First-principles data

Compound & Symmetry & System & Theory & Volume [Å³ per atom] & measured \\
\hline
TaK$_{3}$SeTe$_{3}$ & No. 160 & +1% uniaxial strain along [0001] & r²SCAN & 38.3 & - \\
AuPt$_{2}$Te$_{6}$ & No. 162 & - & DFT-LDA & 23.9 & - \\
AlScO$_{3}$ & No. 11 & - & HSE & 11.8 & AlScO3 (Pnma): volume 9.30 Å³/atom (283 K, diffraction) \\
Sn$_{2}$TaHf$_{3}$ & No. 164 & - & PET-OMAD-S (machine-learned potential) & 20.2 & - \\